Calculations on SnTl2S3 (#12) with HSE06 yield an atomic volume of 29 Å^3/atom. Experimentally, it has a volume of 27.15 Å³/atom (diffraction). Calculations on arsenic anhydride (#19) with PBEsol yield a calculated band gap of 1.7 eV. Calculations on CuSiO3·H2O (R-3) with PBE0 (remark: in its own antiferromagnetic order) yield a total magnetic moment per atom of 0.0 μB per atom. Calculations on B3 aluminum monophosphide with MS2 yield an elastic constant C33 of 140 GPa, an elastic constant C44 of 68.1 GPa and an elastic constant C66 of 68.1 GPa. Calculations on rock-salt potassium hydride with rev-vdW-DF2 yield an atomic volume of 22 Å^3/atom. In experiments on KH (Fm-3m), the volume is 23.15 Å³/atom (diffraction). With r2SCAN+rVV10, we obtain for wurtz-kesterite SnZnLi2Se4 a lattice constant a of 6.695 Å, a unit cell dimension b of 7.026 Å, a c-axis lattice parameter of 10.668 Å and a lattice parameter β of 128.83 deg. Experiment gives it a = 6.685, b = 7.03 Å (single crystal, 296 K, single-crystal X-ray diffraction, on the paper's own axes). Calculations on Sn2K2S5 (#15) with MS2 yield a lattice constant a of 11.172 Å, a unit cell dimension b of 7.843 Å, a c-axis lattice parameter of 11.720 Å and a lattice parameter β of 108.29 deg. Calculations on rutile osmium(IV) oxide with rev-vdW-DF2 yield a lattice constant a of 4.481 Å and a c-axis lattice parameter of 3.209 Å. In the lab, it shows a = 4.51, c = 3.19 Å (tetragonal). Calculations on europium(III) tungstate (#15) with HSE06 yield an atomic volume of 14 Å^3/atom. When Eu2W3O12 (C2/c) is measured, the volume is 13.89 Å³/atom (diffraction). With HSE06, we obtain for portlandite calcium dihydroxide a frequency of the highest optical mode at Γ with LO–TO splitting of 3884 cm-1. Calculations on hexagonal chromium(I) hydride (#194) with HSE06 yield a ΔHf of 0.0 eV/atom. As measured, CrH (P63/mmc) has a formation enthalpy of -6 kJ/mol (298 to 423 K). With BLYP, we obtain for dimorphite (tetraarsenic trisulfide) (remark: it relaxed far from the starting structure) a lattice constant a of 14.813 Å, a unit cell dimension b of 13.334 Å and a c-axis lattice parameter of 16.783 Å. When it is measured, a = 9.12, b = 7.99, c = 10.1 Å (diffraction, on the paper's own axes).